Computed values

PBEsol predicts that W2MoO9 [P-3m1] (biaxial ε_∥ = -0.75%, (0001) plane) has a calculated direct band gap of 0.487 eV.

GW (G0W0 from PBE) gives ordered ZnS0.5Te0.5 [P-4m2] (biaxial ε_∥ = -1%, (001) plane) a calculated direct band gap of 1.549 eV.

HSEsol predicts that ordered Si0.125Ge0.875 [Pmm2] (under +0.75% shear between [100] and [010]) has a calculated direct band gap of 0.652 eV.

PBEsol gives LuInGa2O6 [P-3m1] (on the lattice of ScInGa2O6) a calculated direct band gap of 2.005 eV.

PBEsol gives PbSi4C5 [I-4m2] a calculated direct band gap of 0.778 eV.

mBJ gives Be2InN2Cl [P-6m2] a calculated direct band gap of 1.597 eV.

In experiments on unstrained CuCl (F-43m), the band gap is 3.4 eV. revPBE gives wurtzite CuCl (uniaxially strained by -0.8% along [1-100]) a calculated direct band gap of 0.972 eV.

HSE06 gives CdHgZnS3 [P3m1] a calculated direct band gap of 1.524 eV.

As measured, unstrained Li2W2O7 (P-1) has an optical gap of 4.03 eV (powder, absorption onset in UV-Vis diffuse reflectance). HSE06@PBE predicts that Li2W2O7 [P-1] (biaxial ε_∥ = -1%, (001) plane) has a calculated direct band gap of 5.444 eV.

HSE03 gives Ba3Zr2O7 [I4/mmm] a calculated direct band gap of 4.596 eV.

r2SCAN gives an ultrathin sheet of In6Se5S a calculated direct band gap of 2.048 eV.

PBE0@PBE gives an ultrathin sheet of ordered Sn0.5Ge0.5S (in the unit cell of SnGeSe2) a calculated direct band gap of 2.776 eV.

PBE predicts that ScTaO4 [Cmc21] (biaxial ε_∥ = +1%, (001) plane) has a calculated direct band gap of 3.326 eV.

GFN1-xTB (tight binding) predicts that ordered Sn0.125Si0.375Ge0.5 [P-43m] (biaxial ε_∥ = -1%, (001) plane) (remark: doubtful: the gap is so narrow that the bands may be crossed or inverted) has a calculated direct band gap of 0.124 eV.

GW (G0W0 from PBE) predicts that HgAs2O6 [P-31m] (biaxial ε_∥ = +2.25%, (0001) plane) has a calculated direct band gap of 2.508 eV.

AM05 predicts that Si6GeC5 [P31m] has a calculated direct band gap of 1.459 eV.

HSE06@PBE predicts that ordered Ga0.125Al0.875N [P3m1] (biaxial ε_∥ = -1.5%, (0001) plane) has a calculated direct band gap of 4.754 eV.

HSE06 gives Cs2AgGaF6 [Fm-3m] a calculated direct band gap of 4.682 eV.

GW (G0W0 from PBE) gives alpha-NaCoO2 a calculated direct band gap of 1.936 eV.

mBJ predicts that YAlN2 [Pmmn] has a calculated direct band gap of 1.919 eV.

PBE0 gives InGaAlN3 [Cc] (-0.8% uniaxial strain along [010]) a calculated direct band gap of 3.418 eV.

Measurements on unstrained InP (F-43m) find a band gap of 1.29 eV (298 K). GW (G0W0 from PBE) predicts that InP (biaxial ε_∥ = +1.2%, (110) plane) has a calculated direct band gap of 0.760 eV.

When BaTiO3 (tetragonal, P4mm) is measured, the smallest direct gap is 3.05 eV (single crystal, 298 K, from k^2 extrapolation, optical absorption edge). r²SCAN0 predicts that rhombohedral BaTiO3 has a calculated direct band gap of 5.526 eV.

LDA (VWN) predicts that GeS2 [P42/nmc] has a calculated direct band gap of 1.039 eV.

As measured, unstrained CaF2 (Fm-3m) has a smallest direct gap of 12.1 eV (far-UV reflectance). PBE0@PBE predicts that fluorite CaF2 (uniaxial [001] strain of +1%, laterally clamped) has a calculated direct band gap of 10.19 eV.

HSE03 gives LiBrF [I4/mmm] a calculated direct band gap of 1.641 eV.

GLLB-SC gives ScCu2InO4 [P-3m1] (+3% biaxial strain in the (0001) plane) a calculated direct band gap of 2.619 eV.

HSE06@PBE gives SnPbZr2O6 [Pmm2] a calculated direct band gap of 2.495 eV.

rev-vdW-DF2 predicts that SnPbSSe [Pm] has a calculated direct band gap of 0.914 eV.

HSE06 predicts that Ga2Al3P5 [I-4m2] (at 3 GPa) has a calculated direct band gap of 2.287 eV.

PBE predicts that Li2H2SeO5 [P21] (-2.4% uniaxial strain along [001], other dimensions held) has a calculated direct band gap of 4.186 eV.

vdW-DF-cx predicts that Cd3ZnTe2Se2 [Amm2] has a calculated direct band gap of 0.544 eV.